First-principles data

K₂Cr₄O₁₃ (potassium tetrachromate) [P2₁/c, No. 14] by HSE06 => calculated smallest direct gap 3.31 eV
ordered Hf₀.₅Zr₀.₅Se₂ [P-3m1, No. 164] by HSE06 => calculated smallest direct gap 1.84 eV
K₂NaVSe₄ [Fddd, No. 70] by HSE06 => calculated smallest direct gap 2.18 eV, calculated band gap including spin-orbit coupling 2.14 eV
LiIn2Al2As3Te2 [I-4m2] by HSE06 => calculated smallest direct gap 1.73 eV, calculated band gap including spin-orbit coupling 1.56 eV
weberite-type La₃TaO₇ by HSE06 => calculated smallest direct gap 5.39 eV; vs experimental value: band gap 4.6 eV (orthorhombic weberite)
Tm₂V₂O₇ [Fd-3m, No. 227] by HSE06 (remark: 4f levels left out) => calculated smallest direct gap 2.40 eV
BeSiAs₂ [Pmc2₁, No. 26] by HSE06 => calculated smallest direct gap 1.54 eV, mass density 4.12 g/cm^3
AgSbS [Pnma, No. 62] by HSE06 => calculated smallest direct gap 0.86 eV
ordered Ba₀.₅Sr₀.₅MgTaN₃ [Pmmn, No. 59] by HSE06 => calculated smallest direct gap 2.34 eV
BaUO₄ (barium uranate) [Pbcm, No. 57] by r2SCANh => calculated smallest direct gap 3.45 eV, mass density 7.55 g/cm^3; vs experimental value: density 7.56 g/cm³ (orthorhombic, 298 K)
BaAgScTe3 [Cmcm] by HSE06 => calculated smallest direct gap 1.37 eV, calculated band gap including spin-orbit coupling 0.79 eV
AgMg₂InTe₄ [I-42m, No. 121] by HSE06 => calculated smallest direct gap 2.06 eV, calculated band gap including spin-orbit coupling 1.79 eV
ScOF (scandium oxyfluoride) [C2/m, No. 12] by r2SCAN+rVV10 => calculated smallest direct gap 5.21 eV
BaB4N5H [Pnma] by HSE06 => calculated smallest direct gap 3.74 eV
Li₂ZrO₃ (lithium zirconate) [C2/c, No. 15] by HSE06 => calculated smallest direct gap 6.02 eV, calculated band gap including spin-orbit coupling 5.83 eV
AgCu₂SbS₄ [I-4, No. 82] by HSE06+D3 => calculated smallest direct gap 0.85 eV, calculated band gap including spin-orbit coupling 0.83 eV, mass density 5.00 g/cm^3, signed distance to the hull of all other phases (positive above) 24 meV per atom
Th3ON2Te2 [P-4m2] by HSE06 => calculated smallest direct gap 1.22 eV, calculated band gap including spin-orbit coupling 0.63 eV
LaBiGa₂O₆ [Cmc2₁, No. 36] by HSE06 => calculated smallest direct gap 4.76 eV
ZnMoSi₂N₄Cl₂ [Pc, No. 7] by HSE06 => calculated smallest direct gap 2.53 eV, calculated band gap including spin-orbit coupling 2.32 eV, mass density 3.34 g/cm^3, signed distance to the hull of all other phases (positive above) 5 meV per atom
Ra7Ba25O32 [R-3m] by HSE06 => calculated smallest direct gap 3.23 eV, calculated band gap including spin-orbit coupling 3.12 eV
NaBiS₂ (sodium bismuth sulfide) [P2/c, No. 13] by r2SCAN+rVV10 => calculated smallest direct gap 1.35 eV; vs experimental value: NaBiS2 (alloy, Fm-3m): band gap 1.4 eV (nanostructure, optical absorption)
AcHfPS₂ [Pnma, No. 62] by rev-vdW-DF2 => calculated smallest direct gap 0.20 eV
TlCa₂Mo₂ReO₁₂ [P2/c, No. 13] by r²SCAN => calculated smallest direct gap 2.89 eV
ordered In₁.₅Ga₁.₅AsSe₃ [Pm, No. 6] by HSE06 => calculated smallest direct gap 1.26 eV, calculated band gap including spin-orbit coupling 1.23 eV
In₃AsS₃ [R-3m, No. 166] by HSE06 => calculated smallest direct gap 0.90 eV, calculated band gap including spin-orbit coupling 0.68 eV
ordered BaHf₀.₅Ti₀.₅O₃ [Fm-3m, No. 225] by r2SCANh => calculated smallest direct gap 3.77 eV, calculated band gap including spin-orbit coupling 3.74 eV, mass density 7.34 g/cm^3, signed distance to the hull of all other phases (positive above) 4 meV per atom; vs experimental value: BaHf0.5Ti0.5O3 (alloy, amorphous): optical gap 4.6 eV (film, direct allowed transition fit, spectroscopic ellipsometry)
Ho₃Th₂Pa₃O₁₆ [Im-3m, No. 229] by HSE06 (remark: 4f levels left out) => calculated smallest direct gap 4.69 eV
Sr₄SiSe₂ [I-42d, No. 122] by HSE06 => calculated smallest direct gap 1.43 eV, calculated band gap including spin-orbit coupling 1.42 eV
HgHfO₃ [R-3c, No. 167] by HSE06 => calculated smallest direct gap 2.88 eV, mass density 10.88 g/cm^3, signed distance to the hull of all other phases (positive above) 79 meV per atom
Bi₂Mg₄O₉ [P-3c1, No. 165] by HSE06 => calculated smallest direct gap 2.85 eV, calculated band gap including spin-orbit coupling 2.87 eV
CuI [Cmcm] by HSE06+D3 => calculated smallest direct gap 2.97 eV, calculated band gap including spin-orbit coupling 2.80 eV, mass density 5.79 g/cm^3, signed distance to the hull of all other phases (positive above) 56 meV per atom; vs experimental value: CuI (F-43m): band gap 2.95 eV, density 5.6 g/cm³; CuI (sphalerite, F-43m): band gap 3.06 eV (298 K)
BaCrO₄ (barium chromate) [I4₁/a, No. 88] by HSE06 => calculated smallest direct gap 4.13 eV; vs experimental value: BaCrO4 (Pnma): band gap 2.63 eV (powder, UV-visible diffuse reflectance)